Calculated properties

(110) cubic C surface (Fd-3m), 3.8 Å thick hydrogen-passivated film by HSE06@PBE => computed minimum direct band gap 3.590 eV [expt.: bulk C (Fd-3m): smallest direct gap 7.3 eV (ultraviolet reflectance with Kramers-Kronig analysis)]
(010) orthorhombic KCdCl<sub>3</sub> surface (Pnma), 4.1 Å slab by PBE => average nearest-neighbor distance 2.598 Å, slab thickness d between the centres of the outermost atoms 3.438 Å, shortest interatomic contact 2.451 Å
orthorhombic YSc<sub>6</sub>InN<sub>8</sub> (Cmmm), neutral N-site vacancy (next to 1 In and 5 Sc), simulation box of 32 atoms by PBE => mean outward NN displacement Δr around the defect 0.050 Å, greatest distance moved by any host atom 0.299 Å
(10-10) NiAs-type MgTe surface, 14.5 Å slab by r2SCAN => average nearest-neighbor distance 2.932 Å, slab thickness d between the centres of the outermost atoms 13.46 Å, shortest interatomic contact 2.894 Å
monoclinic SnGe<sub>2</sub>O<sub>6</sub> (C2/c), Sb atom occupying a Sn lattice site, site fraction 1/4 by PET-OMat-S+D3(BJ) (machine-learned potential) => substitution energy 1.55 eV
(010) orthorhombic Cd<sub>2</sub>MnS<sub>3</sub> surface (Imm2), 18.1 Å slab by PBE => largest local magnetic moment (spin contribution) 4.650 Bohr magnetons
Cd3ZnS4 (P3m1), neutral Cd vacancy (site 2 of 3), 32-atom cell by PBEsol => computed largest spacing between adjacent energy levels near the Fermi level 1.279 eV, computed energy gap between occupied and unoccupied states 0.000 eV
tetragonal YHoN<sub>2</sub> (P4/mmm) by HSEsol => magnetic moment per atom 1.00 Bohr magnetons per atom
trigonal In<sub>7</sub>GaTeSe<sub>7</sub> (P3m1), As atom occupying a Se lattice site (site 4 of 7), site fraction 1/28 by PBE+D3(BJ) => substitution energy 1.57 eV
monoclinic TiVGe<sub>2</sub>Si<sub>2</sub> (C2) by LDA => N(E) within ~0.2 eV of E<sub>F</sub> 0.357 states/eV per atom
(11-20) rhombohedral AgCrSe<sub>2</sub> surface (R3m), 3.8 Å slab by PBE => workfunction 4.85 eV
(10-10) Cr<sub>2</sub>GaC MAX phase surface, 4.9 Å slab by r2SCAN => computed E<sub>gap</sub> 0.00 eV [expt.: bulk Cr2GaC (Cr2AlC type, P63/mmc): band gap 0 eV (a metal, no gap)]